First-principles data

* Pt8B3C [P4/mmm]: r2SCAN ρ 17.17 g cm⁻³, average nearest-neighbour interatomic distance 2.325 Å, lattice parameter a 5.367 Å, unit cell dimension c 5.388 Å, mean distance between the platinum site and the 15 closest atoms 2.961 Å
* Ag1 I6 K2 Y1 [R3]: DD-RSH-CAM calculated Eg^dir 5.014 eV
* Mo1 Ni1 Ti1 [Fmmm]: AM05 DOS within ~0.2 eV of EF 1.098 states/eV per atom
* A15 Ta3Ge [Pm-3n]: r2SCAN volume 17.0 Å³ per atom
* w-boron arsenide: vdW-DF3-opt1 volume 13.8 Å³ per atom; vs expt.: BAs (F-43m): volume = 13.63 Å³/atom (diffraction)
* Cu1 In3 P2 Te2 [P-4m2]: PBEsol volume 27.4 Å³ per atom
* InAl5P6 [P3m1]: HSE06 formation enthalpy -0.64 eV/atom
* VPt3 [Pm-3m]: HSE06 (remark: without LO-TO splitting) highest phonon wavenumber at q = 0 (without LO–TO splitting) 201 cm^-1
* Ta2 Ti1 W3 [P-3m1]: r2SCAN ρ(300 K) 18.8 μΩ-cm
* Mg1 Pd1 Sn2 Sr1 [F222]: HISS DOS within ~0.4 eV of EF 0.348 states/eV per atom
* N3 Nb1 Ti2 [I4/mmm]: PET-OMAD-S (machine-learned potential) C44 103.2 GPa, ν_VRH 0.263, polycrystalline P-wave velocity 8.312 km/s, shear sound speed (polycrystalline) 4.712 km/s, Debye temperature (elastic) 730.5 K
* Mo2 S5 Se3 Ti2 [P3m1], [11-20], [1-100] shear strain component = +3.38%: rVV10 DOS within ~0.4 eV of EF 0.303 states/eV per atom, ΔE vs. the undeformed cell 3.618 meV atom⁻¹, shear component of the stress tensor 1.731 GPa
* H2 I1 La1 [P-3m1]: DD-r2SCANH calculated Eg^dir 4.087 eV
* In2 Li1 Sb1 Te2 [I-4m2], (110)-plane biaxial strain: +1.5%: RS-DDH calculated VBM–CBM gap 1.02 eV
* Al3 Ni2 Ru1 [P-3m1]: HSE03 min. optical phonon freq. at Γ (imag. as negative) 152.2 cm^-1
* As1 Ge1 Mg1 P1 [R3m]: PBEsol formation enthalpy -0.18 eV/atom